Computed values

When HfSi₂Zr [#38] (lattice parameters set to HfZrGa₂ values) is calculated with LDA, the D(E) averaged from about 0.2 eV below to about 0.2 eV above E_F is 0.274 states/eV per atom and the mean Fermi velocity ⟨v_F⟩ is 4.520 10⁵ m/s. We ran r2SCAN on ZrRhPdAu [Pmmm] (+1.6% uniaxial strain along [010]) and found that its D(E) averaged from about 0.2 eV below to about 0.2 eV above E_F is 0.200 states/eV per atom, its mean Fermi velocity ⟨v_F⟩ is 3.775 10⁵ m/s, its strain-induced change in total energy is 2.391 meV/atom and its applied uniaxial stress (σ > 0 for tension) is 2.921 GPa. We ran HSE06 on Cd₃Sb₂ [#164] (lattice parameters set to In₃Sb₂ values) and found that its D(E) averaged from about 0.2 eV below to about 0.2 eV above E_F is 0.324 states/eV per atom. When CeMgSn [#139] (+3% (100) biaxial strain, out-of-plane dimension fixed) is calculated with LDA+SOC, the D(E) averaged from about 0.2 eV below to about 0.2 eV above E_F is 3.555 states/eV per atom, the max. atomic spin moment m_s is 0.721 Bohr magnetons and the maximum absolute local orbital moment is 0.943 Bohr magnetons. Experimentally, unstrained CeMgSn (Pnma) has an ordered moment of 1.45 μB (for Ce, 2 K, neutron powder diffraction). When Ag₂MgSn [#123] is calculated with HISS, the D(E) averaged from about 0.2 eV below to about 0.2 eV above E_F is 0.245 states/eV per atom. We ran optB88-vdW on Al₂C₂Nb₃Zr [#156] and found that its D(E) averaged from about 0.2 eV below to about 0.2 eV above E_F is 0.409 states/eV per atom. We ran LDA on CuIrTi₄ [#123] and found that its D(E) averaged from about 0.2 eV below to about 0.2 eV above E_F is 0.563 states/eV per atom. We ran r2SCAN on Ge₂V [#180] and found that its D(E) averaged from about 0.2 eV below to about 0.2 eV above E_F is 0.577 states/eV per atom. We ran OFR2 on HfN₂Ti [#164] and found that its D(E) averaged from about 0.2 eV below to about 0.2 eV above E_F is 0.330 states/eV per atom. When Co₂IrNb [#123] (+1.6% (110) biaxial strain, out-of-plane dimension fixed) is calculated with N12, the D(E) averaged from about 0.2 eV below to about 0.2 eV above E_F is 0.871 states/eV per atom, the mean Fermi velocity ⟨v_F⟩ is 3.039 10⁵ m/s, the intraband plasma frequency ω_p (isotropic average) is 4.593 eV, the mean ρ_0 × λ over crystal directions is 9.819 10⁻¹⁶ Ω m², the strain-induced change in total energy is 11.19 meV/atom and the average in-plane stress (tensile positive) is 9.396 GPa. We ran r2SCAN+SOC on cubic BaFeO3 [Pm-3m] (at 3 GPa) and found that its D(E) averaged from about 0.2 eV below to about 0.2 eV above E_F is 0.145 states/eV per atom, its max. atomic spin moment m_s is 3.430 Bohr magnetons and its maximum absolute local orbital moment is 0.015 Bohr magnetons. We ran HSE06 on Mo₆Ta₂TiZr [#38] and found that its D(E) averaged from about 0.2 eV below to about 0.2 eV above E_F is 0.688 states/eV per atom.